First-principles data

With DFT-PBEsol, we obtain for Ti2TaNbRu4 (space group P4/mmm) an E_form of -0.50 eV/atom.

With MACE-MPA-0 (machine-learned potential), we obtain for Ta3VC2 (space group P63/mmc) an E_form of -0.43 eV/atom.

Calculations on TiSnTe4 (space group P2/m) with DFT-PBE (remark: doubtful: it includes the strain energy of another functional's geometry) yield an E_form of -0.43 eV/atom.

Calculations on InGaAsP (space group Pmm2) with r2SCAN+rVV10 (remark: doubtful: it includes the strain energy of another functional's geometry) yield an E_form of -0.37 eV/atom.

With SevenNet-l3i5 (machine-learned potential), we obtain for TaWC2 (space group R-3m) an E_form of -0.21 eV/atom.

Calculations on CaCu2ZrS4 (space group Pc) with DFT-PBEsol yield an E_form of -1.20 eV/atom.

Calculations on Ge4SSe3 (space group Cm) with DFT-r2SCAN (remark: doubtful: it includes the strain energy of another functional's geometry) yield an E_form of -0.22 eV/atom.

Calculations on TiWO5 (space group I4mm) with DFT (LDA) (remark: doubtful: it includes the strain energy of another functional's geometry) yield an E_form of -2.72 eV/atom.

Calculations on NaCl-type lutetium monosulfide with DFT-r2SCAN yield an E_form of -2.13 eV/atom. Measurements on LuS (Fm-3m) find a formation enthalpy of -416.6 kJ/mol (powder, 298 K, Knudsen effusion mass spectrometry with Gibbs-Duhem integration).

With MACE-MPA-0 (machine-learned potential), we obtain for MgAg2SiO4 (space group I-4) an E_form of -1.88 eV/atom.

With DFT-PBEsol, we obtain for HoRu2Sn2 (space group I4/mmm) an E_form of -0.24 eV/atom.

Calculations on In5AlN6 (space group R3) with DFT-PBE yield an E_form of -0.13 eV/atom.